Crystal, Space group, System, Method, Remark, Result, observed
VNi, #11, -1.6% axial strain in the [010] direction, HSE12s, -, "electronic density of states near the Fermi level (within about 0.2 eV) 0.821 states/eV per atom; ⟨vF⟩ 3.741 10⁵ m/s; E_strain 2.348 meV atom⁻¹; σ (uniaxial, tension positive) -4.290 GPa", -
Pb₄CdS₃Se₂, #107, "+2.25% biaxial strain in (110), no Poisson relaxation", DFT-PBEsol, -, calculated band gap Eg 0.17 eV, -
V₅Ru, #65, +0.75% biaxial strain parallel to (100), hybrid DFT (HSE06), without LO-TO splitting, maximum zone-center phonon frequency (no LO-TO splitting) 312 cm-1, -
Y₂ScInN₄, #139, P = 3 GPa, DFT (LDA), -, calculated band gap Eg 0.63 eV, -
hexagonal yttrium oxide, #164, -, hybrid DFT (HSE06), -, calculated band gap Eg 5.75 eV, Y2O3 (Ia-3): band gap = 5.6 eV (approximate)
BaLaN₄, #5, -, PET-OMAD-S (machine-learned potential), -, shear modulus (VRH average) 24.70 GPa; Hill Young's modulus EH 64.83 GPa; Poisson's ratio (Voigt–Reuss–Hill average) 0.313; vL (polycrystal) 4.034 km s⁻¹; transverse acoustic velocity vT in polycrystalline form 2.106 km s⁻¹; Debye temperature ΘD from the average sound velocity 275.4 K, -
L10 VIr, #123, under +5.4% shear between [110] and [001], DFT (r2SCAN), -, electronic density of states near the Fermi level (within about 0.2 eV) 1.038 states/eV per atom; ⟨vF⟩ 4.518 10⁵ m/s; E_strain 19.66 meV atom⁻¹; tangential stress 8.389 GPa, -
SrCdF4, I41/a, -, HISS, doubtful, hole eff. mass (directional harmonic avg.) 4.398 mₑ, -
TiRuIrIn, #216, -, DFT (r2SCAN), -, a-axis lattice constant 6.287 angstrom; D_calc 12.19 g/cm3; nearest-neighbor distance averaged over all atoms 2.723 angstrom, -
InAl₃Sb₄, #160, using the GaAl₃Sb₄ cell parameters, DFT (r2SCAN), without LO-TO splitting, maximum zone-center phonon frequency (no LO-TO splitting) 344 cm-1, -
LiSr2AgO4, P4/mmm, -, RPA@r2SCAN, -, ΔHf -2.01 eV atom⁻¹, -
Ruddlesden-Popper Ba2ZrO4, I4/mmm, at 3 GPa, hybrid DFT (HSE06), -, calculated band gap Eg 4.62 eV, -
Ga₃AlN₂P₂, #8, "+1.5% [010] uniaxial strain, lateral dimensions fixed", DFT (r2SCAN), without LO-TO splitting, maximum zone-center phonon frequency (no LO-TO splitting) 568 cm-1, -
GaAl₂As₂Sb, #44, +2.4% biaxial strain parallel to (010), BEEF-vdW, -, E_strain 11.15 meV atom⁻¹; average of the two in-plane principal stresses (tension taken as positive) 2.826 GPa, -
Ti5W, P4/mmm, -, PET-OMat-S (machine-learned potential), -, ΔHf 0.07 eV atom⁻¹, -
Cd5S3Te2, I-4m2, -, PET-OMAD-S+D3(BJ) (machine-learned potential), -, ΔHf -0.48 eV atom⁻¹, -
CsCaCuSe₂, #67, -, DFT-PBEsol, -, mean high-frequency relative permittivity 4.600; mean long-wavelength refractive index 2.145, -
Hf₃Rh, #225, -, DFT (r2SCAN), -, cell volume per atom 18.9 Å3/atom, -
Bi₂O₂Te (bismuth oxytelluride), #139, -, DFT-PBEsol, -, "D_calc 9.650 g/cm3; nearest-neighbor distance averaged over all atoms 2.548 angstrom; a-axis lattice constant 3.967 angstrom; c-axis lattice parameter 12.63 angstrom; ⟨dNN⟩ (Te site, 20-fold coordination) 3.646 angstrom", "a = 3.98, c = 12.7 Å (tetragonal layered)"
MgGePAs, #24, using the MgSnPAs cell parameters, DFT-PBEsol, doubtful, mean high-frequency relative permittivity 12.66; mean long-wavelength refractive index 3.558, -
InGaB₃N₅, #8, -, DFT (r2SCAN), -, hole eff. mass (directional harmonic avg.) 0.870 mₑ, -
B₂PAs, #115, P = 12 GPa, DFT (r2SCAN), -, total (electronic + ionic) dielectric constant 9.2, -
LaPtP, #187, -, DFT (r2SCAN), -, cell volume per atom 21.2 Å3/atom, -
CuInSb, #156, using the AuInSb cell parameters, DFT (LDA), -, electronic density of states near the Fermi level (within about 0.2 eV) 0.472 states/eV per atom; ⟨vF⟩ 9.155 10⁵ m/s, -